| crystal | symmetry | case | experimental value | functional | remark | result |
|---|---|---|---|---|---|---|
| CoNiAl | P3m1 | -1.5% biaxial strain parallel to (101̄0) | - | PBEsol | - | net magnetization 0.3 μ_B/atom |
| Pb₄SnS₃Te₂ | I4mm | +3% biaxial strain parallel to (001) | - | SevenNet-l3i5 (machine-learned potential) | - | strain energy E_s 16.84 meV per atom; mean biaxial stress (tension positive) 2.804 GPa |
| NbSiC2 | R3m | - | - | PBEsol | - | density of states within about 0.2 eV of the Fermi energy 0.458 states/eV per atom; mean magnitude of the group velocity on the Fermi surface 3.427 10⁵ m/s |
| ordered Sc₀.₅Al₀.₅N | P3m1 | - | - | HSE06 | - | calculated energy band gap 4.5 eV |
| SrZrO₃ | Imma | - | - | PBEsol | - | total energy with respect to the Cmcm structure -2.16 meV per atom |
| Cr₃Si | Pm3̄n | +1% biaxial strain parallel to (110) | unstrained Cr3Si (Pm-3n): volume = 11.81 Å³/atom (diffraction) | PET-OMat-S (machine-learned potential) | - | mean atomic volume 12 Å^3/atom |
| NbW₃S₈ | Cm | - | - | r2SCAN+D3(BJ) | - | density of states within about 0.4 eV of the Fermi energy 0.283 states/eV per atom |
| MnFeCo | I4mm | -2% [110] uniaxial strain | - | PBEsol | doubtful | net magnetization 0.3 μ_B/atom |
| ordered Nb₀.₅Ta₀.₅C | P4/mmm | - | - | LAK | - | density of states within about 0.2 eV of the Fermi energy 0.322 states/eV per atom; mean magnitude of the group velocity on the Fermi surface 9.079 10⁵ m/s |
| MoTaTe₄ | P6̄m2 | - | - | PBE | - | Fermi-level density of states 0.567 states/eV per atom |
| chalcopyrite CuGaTe2 | I-42d | - | formation enthalpy = -168.2 kJ/mol | PBE | - | ΔE_f -0.2 eV per atom |
| Ag2NiSn | Pm | +1.5% biaxial strain in the (001) plane | - | PBEsol | - | density of states within about 0.2 eV of the Fermi energy 0.424 states/eV per atom; strain energy E_s 3.025 meV per atom; mean biaxial stress (tension positive) 1.994 GPa |